compound; symmetry; system; functional; remark; volume [Å³ per atom]; experiment
CoZnO2; R-3m; started as R-3m; DFT (PBE); not the ground state; 9.9; -
PbCdSeTe; R3m; -2.4% equibiaxial strain in (10-10); PET-OMat-S (machine-learned potential); -; 28.8; -
FeGeSSe; Pmc2_1; -; MACE-MPA-0 (machine-learned potential); not the ground state; 19.6; -
Ti3NbCo8; R3m; -; DFT (PBEsol); -; 11.8; -
WMoSSe3; P3m1; -1.5% equibiaxial strain in (0001); PET-MAD-S 1.6+D3(BJ) (machine-learned potential); -; 19.4; -
ScInN2; P4/mmm; uniaxial strain ∥ [001]: -1.5%; optB88-vdW; -; 12.3; -
Nb4AsP3; C2; +2.4% equibiaxial strain in (001); r2SCAN meta-GGA; -; 17.0; -
SiGe; Pmma; uniaxial strain ∥ [001]: +1.2%; DFT (PBEsol); -; 21.6; -
MoAg; Cmmm; +2.4% biaxial strain in the (010) plane; DFT (PBEsol); -; 15.9; -
ZnAl2SnO6; P-3m1; -; PBE+D3(BJ); -; 11.3; -
Al4P2AsSb; Pmm2; pressurized to 3 GPa; PBE+D3; -; 22.4; -
RuFe2Pd; P4/mmm; -; MACE-MPA-0 (machine-learned potential); not the ground state; 13.7; -
Mn5Co4Pd; P4/mmm; -; DFT (PBEsol); -; 11.8; -
SnSi5C2Ge4; Cm; +2.4% uniaxial strain along [100]; DFT-LDA; -; 17.7; -
CaLa2HfZn4; R-3m; +2% uniaxial strain along [0001]; MACE-MPA-0 (machine-learned potential); -; 24.0; -
Pb2SnZr3O9; P-3m1; -; MACE-MPA-0 (machine-learned potential); -; 15.0; -
Ga2PAs; Cm; uniaxial strain ∥ [100]: -1.5%; GFN1-xTB (tight binding); -; 23.0; -
TiSiO4; Cmmm; +1.5% biaxial strain in the (001) plane; rigid-ion Morse (force field); -; 9.5; -
Cs2AgInCl6 double perovskite; Fm-3m; at 1.5 GPa; PET-OMat-S+D3(BJ) (machine-learned potential); -; 27.7; Cs2AgInCl6 (Fm-3m) at ambient pressure: volume = 28.68 Å³/atom (213 K, diffraction)
SrZn2; P6/mmm; pressurized to 3 GPa; DFT (PBEsol); -; 22.4; SrZn2 (Imma) at ambient pressure: volume = 24.28 Å³/atom (diffraction)
cubic tantalum carbide; -; -; optB88-vdW; -; 11.3; volume = 11.04 Å³/atom (diffraction)
ZrTi3Ge4Si4; C2; -1% uniaxial strain along [001]; r2SCAN meta-GGA; -; 15.5; -
lead scandium niobate; Amm2; -; r2SCAN meta-GGA; -; 14.0; -
RuFe3Si4; R3; -; PET-OMat-S (machine-learned potential); -; 11.6; -
In3P2As; Pmm2; -2% equibiaxial strain in (001); PET-OMat-S+D3(BJ) (machine-learned potential); -; 26.1; -
Heusler FeCo2In; -; +3% equibiaxial strain in (001); PET-OMat-S (machine-learned potential); -; 13.6; unstrained FeCo2In (Fm-3m): volume = 11.67 Å³/atom (diffraction)
B4 zinc oxide; -; -; DFT (PBEsol); -; 11.9; volume = 11.80 Å³/atom (diffraction)
hexagonal close-packed rhodium; -; -; MACE-MPA-0 (machine-learned potential); -; 14.1; Rh (Fm-3m): volume = 13.75 Å³/atom (diffraction)
Cu2SiO4; I41/amd; +0.75% uniaxial strain along [001]; DFT (PBEsol); -; 10.6; -
palladium; Fm-3m; pressurized to 2.5 GPa; PET-MAD-S 1.6 (machine-learned potential); -; 14.7; Pd (Fm-3m) at ambient pressure: volume = 14.75 Å³/atom (diffraction)
Ti3C2Si; P6_3/mmc; -; DFT-LDA; -; 11.5; volume = 11.89 Å³/atom (diffraction)
Ta2W3N5; P-6m2; -; DFT (PBE); -; 10.6; -